DFT results

DFT-r2SCAN run on HfTi2NbN4 (P3m1) finished: DOS near EF (about ±0.2 eV) = 0.435 states/eV per atom
DFT-PBEsol run on TaIrSi (F-43m, No. 216) finished: bulk modulus = 228 GPa
DFT-r2SCAN run on Cu2Sb-type MnAlGe finished: net spin moment = 0.8 μB per atom [measured: net moment = 0.567 μB/atom (extrapolated to 0 K, by magnetisation measurements, on a single crystal)]
PET-OMAD-S (machine-learned potential) run on Ta3NbPt4 (Fmm2, No. 42) finished: S-wave velocity of the polycrystalline material = 2.421 km/s, Debye temperature from elastic constants = 320.3 K
GAM run on BaAuNiGa (R3m, No. 160) finished: formation enthalpy = -0.1 eV atom⁻¹
PET-OMAD-S (machine-learned potential) run on Cd2Hg4Te3SSe2 (P1, No. 1) finished: bulk modulus = 46 GPa
DFT (LDA) run on Cs2NaInH6 (Fm-3m, No. 225) finished: volume per atom = 16 A^3/atom
DFT-r2SCAN run on rhombohedral Ba2BiTaO6, external pressure of 20 GPa finished: minimum optical phonon frequency ω_min at the Γ point (imaginary modes negative) = 55.83 cm-1, average high-frequency dielectric constant = 5.246, zero-frequency electronic refractive index (directional average) = 2.290, birefringence (ne − no) = -0.026